Computed values

Compound	Symmetry	Case	measured	Method	Remark	Result
RbBa2O6At	R-3	-	-	PET-MAD-S 1.6 (machine-learned potential)	without LO-TO splitting	highest-frequency Γ mode without LO–TO splitting 633 cm-1
NbAs	I4_1md	(110)-plane biaxial strain: -1%	unstrained NbAs (I41md): a = 3.45, c = 11.671 Å (single crystal, 295 K, single-crystal X-ray diffraction); unstrained NbAs (tetragonal, I41md): density 7.93 g/cm³	r2SCAN	-	cell length a 3.446 Å; c-axis lattice parameter 11.67 Å; density 8.047 g cm⁻³; mean distance to the closest neighbouring atom 2.601 Å; shortest As–neighbor distance in the first coordination shell 2.601 Å; maximum distance from As to its first-shell neighbors 2.633 Å
Ni7Ge	Fm-3m	+3.6% biaxial strain in the (001) plane	-	r2SCAN+rVV10	-	calculated bandgap energy 0.00 eV
Si2GeSn	R3m	under an applied pressure of 2 GPa	-	r2SCAN	doubtful: the gap is so narrow that the bands may be crossed or inverted	calculated direct band gap 0.321 eV
La2InAl	P4/mmm	-	-	PET-MAD-S 1.6 (machine-learned potential)	doubtful: it relaxed to a cell whose proportions differ from the given one's by over 8%	formation energy -0.48 eV atom⁻¹
SnPbGe3Si3	Pm	-0.8% biaxial strain in the (001) plane	-	WC	-	E_strained − E_unstrained 1.478 meV per atom; average in-plane normal stress (+ tensile, − compressive) -1.140 GPa
Ni3Ag2AuIn6	R-3	-	-	r2SCAN	-	electronic density of states near the Fermi level (within about 0.4 eV) 0.449 states/eV per atom; highest Gamma-point phonon wavenumber of the calculated cell 221.1 cm-1; mixing enthalpy with respect to P-3m1 NiAuIn2 and P-3m1 NiAgIn2 1.800 meV per atom
MgZnO2	Pmmn	under an applied pressure of 8 GPa	Mg0.5Zn0.5O (alloy): band gap 4.5 eV (film)	M11	-	calculated bandgap energy 11.12 eV
InAl4Sb5	R3m	-	-	PBEsol	without LO-TO splitting	highest-frequency Γ mode without LO–TO splitting 323 cm-1
Hf2TiS4Se2	P3m1	in the unit cell of Hf2SnS4Se2	-	PBEsol+DMFT	-	largest long-lived d-shell local moment in the paramagnetic state 0.066 Bohr magnetons; highest instantaneous on-site magnetic moment of the d electrons 1.425 Bohr magnetons
4H-Ge	-	(11-20)-plane biaxial strain: +1.2%	-	PET-MAD-S 1.6 (machine-learned potential)	-	E_strained − E_unstrained 2.553 meV per atom; average in-plane normal stress (+ tensile, − compressive) 1.478 GPa
alpha-FeSi2	-	-	-	LAK	-	electronic density of states near the Fermi level (within about 0.4 eV) 0.367 states/eV per atom